First-principles data

Ni4Cu3Al9 (Pm-3m, #221) by r2SCAN → E_form -0.38 eV per atom
ScMoF6 (P-6) by r2SCAN → ρ 3.56 g/cm3, formation energy with respect to competing phases 109 meV atom⁻¹, cohesive energy (E_coh) 5.18 eV per atom
PbGePo2 (R3m, #160) by r2SCAN+rVV10 → E_form -0.09 eV per atom
K3BF6 (Fm-3m, #225) by HSE06 → calculated direct gap Eg^dir 8.61 eV, ρ 2.86 g/cm3, formation energy with respect to competing phases 342 meV atom⁻¹
Pd2Pb13Bi2 (I4/m) by r2SCAN → average volume per atom 30.3 Å3/atom
inverse perovskite Ca3SnO by r2SCAN → calculated direct gap Eg^dir 0.14 eV
alpha-PbO2-type MnF2 by HSE06 → calculated direct gap Eg^dir 5.03 eV [observed: MnF2 (rutile, P42/mnm): band gap 9.0 eV]
TlAl2F7 (Cmcm, #63) by r2SCAN+rVV10 → bulk modulus B 57 GPa
Ti3Os2Cu3 (P4/mmm, #123) by PBE → ρ 10.54 g/cm3, formation energy with respect to competing phases 40 meV atom⁻¹, cohesive energy (E_coh) 5.77 eV per atom, electronic density of states at the Fermi level N(EF) 0.59 per eV per atom
LiBa2SrN (Cmcm, #63) by r2SCAN+rVV10 → average volume per atom 38.2 Å3/atom
Ca2NbN3 (Cmc21, #36) by PBE → E_form -1.20 eV per atom
BaMn3O4 (P21/m, #11) by r2SCAN+U → calculated electronic band gap 1.28 eV
NpTeSe (Immm) by r2SCAN+rVV10 → maximum local moment m_max 3.62 Bohr magnetons, absolute DOS spin polarization at EF 87 %
K3Na2Co2F12 (Cm, #8) by r2SCAN+U → average volume per atom 14.4 Å3/atom
Cs4PdSn4 (C2/c, #15) by PBE → E_form -0.36 eV per atom
half-Heusler TiPtSn (F-43m) by r2SCAN → ρ 10.14 g/cm3, formation energy with respect to competing phases -259 meV atom⁻¹, cohesive energy (E_coh) 5.48 eV per atom
Cs4Ra2SnAs4 (Cc) by r2SCAN+rVV10 → ρ 5.28 g/cm3, formation energy with respect to competing phases -15 meV atom⁻¹, cohesive energy (E_coh) 2.83 eV per atom
Ca2PbO3 (P21/m, #11) by r2SCAN+rVV10 → bulk modulus B 72 GPa
LaFeIrO6 (P312, #149) by r2SCAN+U → ρ 6.66 g/cm3, formation energy with respect to competing phases 6 meV atom⁻¹
K4TiRuO6 (Amm2, #38) by r2SCAN → E_form -2.00 eV per atom
CaCo2P2 (I4/mmm, #139), no spin by PBE → bulk modulus B 73 GPa
AlO(OH) (Pmn21, #31) by r2SCAN0 → average volume per atom 6.9 Å3/atom [observed: volume 7.05 Å³/atom (diffraction)]
Rb6V11O28 (Pm, #6) by r2SCAN+U (remark: the magnetic order is undecided) → maximum local moment m_max 1.45 Bohr magnetons, μ0M 0.09 T
CaP2N4 (Ama2, #40) by r2SCAN → net magnetic moment μ 0.00 μ_B/atom
KI (I41/amd, #141) by PBE → ρ 2.75 g/cm3, formation energy with respect to competing phases 124 meV atom⁻¹, cohesive energy (E_coh) 2.47 eV per atom [observed: KI (Fm-3m): cohesive energy 122 kcal/mol; KI (cubic, Fm-3m): density 3.13 g/cm³ (specific gravity)]
EuPSe3 (P21/c) by r2SCAN → average volume per atom 26.5 Å3/atom [observed: volume 26.50 Å³/atom (diffraction)]
FeTa2O6 (P42/mnm) by PBE → maximum local moment m_max 3.37 Bohr magnetons, μ0M 0.00 T, energetic preference for ferromagnetism over the lowest-lying alternative ordering -4 meV per magnetic atom [observed: ordered moment 4.08 μB (for Fe)]
SrMgSe2 (R-3m, #166) by r2SCANh → E_form -1.90 eV per atom
Mg2OsH4 (Cmcm) by r2SCANh → average volume per atom 10.1 Å3/atom
PCl6 (I4/m, #87) by r2SCAN+D4 → net magnetic moment μ 0.00 μ_B/atom
LaScSbF (I4/mmm, #139) by r2SCAN+rVV10 → ρ 5.99 g/cm3, cohesive energy (E_coh) 5.26 eV per atom, electronic density of states at the Fermi level N(EF) 0.384 per eV per atom
Fe6Rh2N (P4mm, #99) by r2SCAN → E_form -0.11 eV per atom